Simulation summary

compound; symmetry; system; experimental value; method; result
monoclinic ZrLi2O3; -; -; smallest direct gap = 5.5 eV (powder, UV-vis diffuse reflectance); HSEsol; computed min. direct gap 5.55 eV
tetragonal Ni2B; No. 140; -; a = 4.98, c = 4.24 Å (CuAl2 type (C16)); optB88-vdW; "a-axis lattice constant 4.967 Å; c-axis lattice parameter 4.295 Å"
La2MgTiO6; P21/c; on the r2SCAN structure; -; LC-ωPBE; computed band gap 10.4 eV
monoclinic Rb2Zn3Se4O12; No. 14; -; -; MS2; "a-axis lattice constant 14.043 Å; lattice parameter b 7.176 Å; c-axis lattice parameter 14.845 Å; ∠(a, c) 95.17 °"
pyrite-type SiAs2; No. 205; -; a = 6.023 Å (diffraction); HSEsol; a-axis lattice constant 5.979 Å
B20 AlPt; No. 198; -; -; BEEF-vdW; average volume per atom 15 Å3/atom
orthorhombic CdGdCsSe3; No. 63; -; volume = 31.48 Å³/atom (153 K, diffraction); B3LYP; average volume per atom 35 Å3/atom
rock salt RbF; -; -; zone-centre LO phonon = 286 cm⁻¹ (NaCl structure, 80 K, inelastic neutron scattering); BLYP; "maximum Gamma-point phonon wavenumber with the LO-TO correction 247 cm-1; LO(Γ) frequency 247 cm-1"
rutile-type CrO2; -; -; formation enthalpy = -598 kJ/mol (298 K); optB86b-vdW; E_f -2.1 eV atom⁻¹
cubic NaH; No. 225; -; formation enthalpy = -56.3 kJ/mol (at 298 K, from a table of selected values); optB86b-vdW; E_f -0.3 eV atom⁻¹
cubic K2S; No. 225; -; formation enthalpy = -91 kcal/mol, or -1.32 eV/atom (298 K); MACE-MPA-0 (a learned potential that was trained on PBE), at its own relaxed structure and not DFT's; E_f -1.1 eV atom⁻¹
orthorhombic FeBaF4; No. 36; -; -; revPBE+D3; total (electronic + ionic) dielectric constant 14
A15 SnNb3; -; -; C44 = 40.8 GPa (A15); PBE+D3; "C33 241 GPa; C44 34.3 GPa; C66 34.3 GPa"
hexagonal Al5Co2; No. 194; -; formation enthalpy = -70 kcal/mol (hexagonal); HSE06; E_f -0.3 eV atom⁻¹
orthorhombic Nb2K4S11; No. 29; -; volume = 25.87 Å³/atom (293 K, diffraction); BEEF-vdW; average volume per atom 28 Å3/atom
Mo2N; I41/amd; -; -; r2SCAN+rVV10; Mo spin moment 0.00 μB